{"formula": "ordered WGe₀.₅Si₁.₅", "sg": "Cmmm, orthorhombic", "case": "-3% uniaxial strain along [100]", "xc": "PBEsol", "lattice constant a [angstrom]": 6.265, "unit-cell parameter b [angstrom]": 15.88, "c lattice constant [angstrom]": 3.256, "volumetric mass density [g/cm3]": 10.75, "⟨d_NN⟩ [angstrom]": 2.607, "shortest bond length from W to its first coordination sphere [angstrom]": 2.591}
{"formula": "alpha-CsPbCl₃", "measured": "density 4.168 g/cm³ (cubic perovskite, 323 K, X-ray density), a = 5.605 Å (diffraction)", "xc": "PBEsol", "volumetric mass density [g/cm3]": 4.212, "⟨d_NN⟩ [angstrom]": 3.034, "lattice constant a [angstrom]": 5.604, "mean Pb-site bond distance (CN = 6) [angstrom]": 2.802}